DFT results

[hybrid DFT (HSE06)] ZrCuGe2 [P4/nmm]: volume = 16.5 Å³ per atom
[PET-OMAD-S (machine-learned potential)] HfGaInZnN₄ [Pm]: volume = 13.4 Å³ per atom
[DFT (LDA)] platinum disulphide [P6₃mc]: volume = 18.2 Å³ per atom; vs experimental value: PtS2 (P-3m1): volume = 18.26 Å³/atom (diffraction)
[PBEsol+D3(BJ)] SnMg₄GeO₈ [F4̄3m]: volume = 10.6 Å³ per atom
[OFR2] CrSe [P63/mmc] (remark: not the ground state): volume = 18.4 Å³ per atom; vs experimental value: volume = 17.69 Å³/atom (diffraction)
[MACE-MPA-0 (machine-learned potential)] In₃AgAs₂S₂ [P4̄m2], at 4.5 GPa: volume = 25.7 Å³ per atom
[hybrid DFT (HSE06)] RbKPdBr4 [Pmmm], at 3 GPa: volume = 31.0 Å³ per atom
[DFT (PBEsol)] RbCsI2S6 [Pm]: volume = 29.8 Å³ per atom
[r2SCAN-L] V-Ir compound VIr [I4₁/amd]: volume = 13.9 Å³ per atom; vs experimental value: VIr (P4/mmm): volume = 14.00 Å³/atom (diffraction)
[DFT (r2SCAN)] zinc silicon diarsenide [R3m], at 1.5 GPa: volume = 21.3 Å³ per atom
[PET-OMat-S (machine-learned potential)] Hg4Zn4S7Se [P3m1]: volume = 23.8 Å³ per atom
[DFT (PBEsol)] CdAlSbSe [R3m]: volume = 28.5 Å³ per atom